Computed values

Ta3NaRb2O9 in P-3m1 by r2SCAN+D3(BJ)-ATM (remark: without LO-TO splitting) -> highest phonon wavenumber at q = 0 (without LO–TO splitting) 902 cm-1
SnCaF6 in Fm-3m by PBEsol+D3(BJ)-ATM (remark: without LO-TO splitting) -> highest phonon wavenumber at q = 0 (without LO–TO splitting) 618 cm-1
lithium niobate in P4mm by PBEsol (remark: without LO-TO splitting) -> highest phonon wavenumber at q = 0 (without LO–TO splitting) 747 cm-1 [lab value: LiNbO3 (R-3): highest zone-centre phonon = 738 cm⁻¹ (powder, Raman scattering)]
SrGeBr6 in Fm-3m by HISS (remark: without LO-TO splitting) -> highest phonon wavenumber at q = 0 (without LO–TO splitting) 214 cm-1
Ca3GeO5 in P-43m by BLYP (remark: without LO-TO splitting) -> highest phonon wavenumber at q = 0 (without LO–TO splitting) 719 cm-1
chalcostibite copper antimony disulfide, biaxially strained by -0.8% in the (001) plane by HSE06 (remark: without LO-TO splitting) -> highest phonon wavenumber at q = 0 (without LO–TO splitting) 352 cm-1 [lab value: CuSbS2 (orthorhombic chalcostibite, Pnma): highest zone-centre phonon = 332 cm⁻¹ (film, Raman spectroscopy)]
MoZr3 in Immm by r2SCAN (remark: without LO-TO splitting) -> highest phonon wavenumber at q = 0 (without LO–TO splitting) 191 cm-1
HfBi2CdO6 in R3, keeping the MgBi2HfO6 lattice by PBEsol (remark: without LO-TO splitting) -> highest phonon wavenumber at q = 0 (without LO–TO splitting) 695 cm-1
Ag2RbFrTe2 in P-3m1 by HISS (remark: without LO-TO splitting) -> highest phonon wavenumber at q = 0 (without LO–TO splitting) 132 cm-1
Al2GaSc2N5 in R-3m by PBEsol (remark: without LO-TO splitting) -> highest phonon wavenumber at q = 0 (without LO–TO splitting) 740 cm-1
Zr4AgCu in P4/mmm by MACE-MPA-0 (machine-learned potential) (remark: without LO-TO splitting) -> highest phonon wavenumber at q = 0 (without LO–TO splitting) 187 cm-1
In2Ga3N2As3 in Imm2 by r2SCAN (remark: without LO-TO splitting) -> highest phonon wavenumber at q = 0 (without LO–TO splitting) 460 cm-1
MgPb4S3Se2 in I4mm by r2SCAN (remark: without LO-TO splitting) -> highest phonon wavenumber at q = 0 (without LO–TO splitting) 285 cm-1
MoRuNb in P3m1 by PBEsol (remark: without LO-TO splitting) -> highest phonon wavenumber at q = 0 (without LO–TO splitting) 216 cm-1
CuPt2W in Pmmm by PET-MAD-S 1.6 (machine-learned potential) (remark: without LO-TO splitting) -> highest phonon wavenumber at q = 0 (without LO–TO splitting) 187 cm-1
NaLiCdO2 in C2/m by PBEsol (remark: without LO-TO splitting) -> highest phonon wavenumber at q = 0 (without LO–TO splitting) 544 cm-1
Zn6Se5O in Pm, on the lattice of Zn6S5O by SevenNet-0 (machine-learned potential) (remark: without LO-TO splitting) -> highest phonon wavenumber at q = 0 (without LO–TO splitting) 431 cm-1
TaW5 in Cmmm by PBEsol (remark: without LO-TO splitting) -> highest phonon wavenumber at q = 0 (without LO–TO splitting) 219 cm-1
Ca4OS3 in Pmn21, [100], [010] shear strain component = +2.4% by HSE06 (remark: without LO-TO splitting) -> highest phonon wavenumber at q = 0 (without LO–TO splitting) 378 cm-1
RhCr in P4/mmm by PBEsol (remark: without LO-TO splitting) -> highest phonon wavenumber at q = 0 (without LO–TO splitting) 199 cm-1
ZnCd2Mg2Te5 in R3m, [0001], [1-100] shear strain component = +1.12% by PBEsol (remark: without LO-TO splitting) -> highest phonon wavenumber at q = 0 (without LO–TO splitting) 276 cm-1
Al2InN3 in P3m1, +2% [0001] uniaxial strain by PBEsol (remark: without LO-TO splitting) -> highest phonon wavenumber at q = 0 (without LO–TO splitting) 756 cm-1
Ag7Si in Fm-3m by vdW-DF-cx (remark: without LO-TO splitting) -> highest phonon wavenumber at q = 0 (without LO–TO splitting) 203 cm-1
LaPdSn in P63/mmc by PET-MAD-S 1.6 (machine-learned potential) (remark: doubtful: it relaxed to a cell whose proportions differ from the given one's by over 8%; without LO-TO splitting) -> highest phonon wavenumber at q = 0 (without LO–TO splitting) 173 cm-1
tetragonal yttrium dicarbide, biaxially strained by +2% in the (001) plane by HSE06 (remark: without LO-TO splitting) -> highest phonon wavenumber at q = 0 (without LO–TO splitting) 1725 cm-1
Bi2In4Ca in C2/m by r2SCAN (remark: without LO-TO splitting) -> highest phonon wavenumber at q = 0 (without LO–TO splitting) 169 cm-1
cadmium metagermanate in R-3, keeping the ZnGeO3 lattice by r2SCAN (remark: without LO-TO splitting) -> highest phonon wavenumber at q = 0 (without LO–TO splitting) 821 cm-1
Y6N3S2O in C2/m, keeping the Sc6N3S2O lattice by PBEsol (remark: without LO-TO splitting) -> highest phonon wavenumber at q = 0 (without LO–TO splitting) 607 cm-1
MoO3 in P63, -2.4% biaxial strain in the (10-10) plane by r2SCAN (remark: without LO-TO splitting) -> highest phonon wavenumber at q = 0 (without LO–TO splitting) 993 cm-1 [lab value: unstrained MoO3 (α, orthorhombic, Pnma): highest zone-centre phonon = 995 cm⁻¹ (powder, Raman-active modes only, Raman scattering)]
CdZnBe2S4 in Pc by SevenNet-0 (machine-learned potential) (remark: without LO-TO splitting) -> highest phonon wavenumber at q = 0 (without LO–TO splitting) 536 cm-1
γ-GaSe in R3m by r2SCAN+D3(BJ) (remark: without LO-TO splitting) -> highest phonon wavenumber at q = 0 (without LO–TO splitting) 310 cm-1 [lab value: highest zone-centre phonon = 307.4 cm⁻¹ (γ, single crystal, 298 K, A1 mode, Raman scattering)]
ZnCd2CaSe4 in R3m by LDA (remark: without LO-TO splitting) -> highest phonon wavenumber at q = 0 (without LO–TO splitting) 264 cm-1